Simulation summary

- CuMgBeAlS4 (Pc): r2SCAN meta-GGA atomic volume 18.3 Å^3/atom
- YInS2 (R-3m): HSE06 hybrid DFT atomic volume 25.8 Å^3/atom
- Cu2SiSe3 (Cc): the study of doping limits (r²SCAN, against HSE06's band edges) depth of the n-type pinning level below the bottom of the conduction band 0.71 eV, p-type doping limit above the VBM -0.57 eV
- CaNiSi (Pnma): r2SCAN meta-GGA E_form -0.51 eV/atom
- germanium(II) selenide (Pnma): DFT-LDA atomic volume 22.3 Å^3/atom
- Ag15CuNbP15N32 (I-4), element: Cu: a learned potential, harmonic, on a structure that the potential relaxed and DFT didn't lowest zone-center optical phonon frequency (MLIP, imaginary shown as negative) 76 1/cm, highest zone-centre mode wavenumber from an ML force field neglecting LO/TO splitting 1139 1/cm, lowest phonon frequency at cell-doubling wavevectors from a machine-learning potential (negative if imaginary) 55 1/cm, imaginary soft-mode frequency from an ML potential (most negative value, 0 if none) 0 1/cm, maximum phonon frequency (machine-learning potential) 1183 1/cm, mean phonon frequency ⟨ω⟩ (MLIP) 476 1/cm
- lithium strontium copper fluoride Li4SrCu3F12 (Im-3): r2SCAN meta-GGA bulk modulus B 75 GPa
- yttrium aluminum fluoride YAlF6 (R-3): r2SCAN meta-GGA mass density 3.28 g/cm^3, cohesive energy 5.76 eV/atom
- Zn3V2O8 (Cmce): HSE06 hybrid DFT calculated E_gap 4.33 eV [experiment: band gap = 2.96 eV (powder, UV-vis absorption edge with integrating sphere)]
- Pr3SmPd2Sn2O14 (Pmm2): r2SCAN meta-GGA (remark: 4f levels left out) calculated direct band gap 1.43 eV
- MgHg10TcTe4S8 (P1): r²SCAN+rVV10 E_form -0.21 eV/atom
- Al3O4(OH) (P-1): DD-r²SCANH difference between the lowest direct and fundamental band gaps (E_dir − Eg) in DD-r2SCANH 0.00 eV